## wolframite-type MgWO<sub>4</sub>, using the r²SCAN-relaxed structure
r²SCAN with independent particles and HSE06's gap, at 589 nm results
real part of the refractive index: 2.15
birefringence: 0.110
observed: refractive index = 2.016 (at 1064 nm, middle principal value, prisms)